DFT results

We ran optPBE-vdW on Sn₅S₂SeTe₂ in No. 166 (under biaxial strain of -0.8% in the (0001) plane) and found that its atomic volume is 29 Å3/atom. When RbErS₂ in No. 166 (+1% uniaxial strain parallel to [11̄00]) is calculated with PBEsol, the atomic volume is 26 Å3/atom. In the lab, unstrained RbErS2 (R-3m) shows a volume of 26.67 Å³/atom (293 K, diffraction). When Na₃ClBr₂ in No. 164 is calculated with LDA, the atomic volume is 23 Å3/atom. We ran SevenNet-l3i5 (machine-learned potential) on CrNbCN in No. 123 and found that its atomic volume is 10 Å3/atom. When MgZn₅S₃Te₃ in No. 156 (+0.75% uniaxial strain parallel to [112̄0]) is calculated with PBEsol, the atomic volume is 24 Å3/atom. We ran r2SCAN+D3(BJ) on CBr₃F in No. 62 (pressure: 3 GPa) and found that its atomic volume is 22 Å3/atom. When wurtzite GaP in No. 186 (pressure: 2 GPa) is calculated with LDA, the atomic volume is 20 Å3/atom. Experimentally, GaP (F-43m) at ambient pressure has a volume of 20.24 Å³/atom (diffraction). When RuCu5Al4 in P3m1 is calculated with PBEsol, the atomic volume is 13 Å3/atom. We ran PET-OMat-S (machine-learned potential) on Co₄Pd₃Ni₃ in No. 156 and found that its atomic volume is 12 Å3/atom. When ReWS₂Se₂ in No. 6 is calculated with rev-vdW-DF2, the atomic volume is 19 Å3/atom. We ran MACE-MPA-0 (machine-learned potential) on Ti₅WCu₄ in No. 123 and found that its atomic volume is 15 Å3/atom. We ran r2SCAN on Mg₆Te₅Se in No. 12 and found that its atomic volume is 25 Å3/atom. We ran r2SCAN on Nb₃VO₁₀ in No. 1 (under biaxial strain of -1.6% in the (001) plane) and found that its atomic volume is 11 Å3/atom. When Ti₅Pt₄NiGe₅ in No. 160 (pressure: 3 GPa) is calculated with r2SCAN, the atomic volume is 17 Å3/atom. We ran MACE-MPA-0 (machine-learned potential) on Ta₆WMo₅ in No. 71 and found that its atomic volume is 17 Å3/atom. We ran PET-OMat-S (machine-learned potential) on IrNiCu₅ in No. 8 and found that its atomic volume is 12 Å3/atom.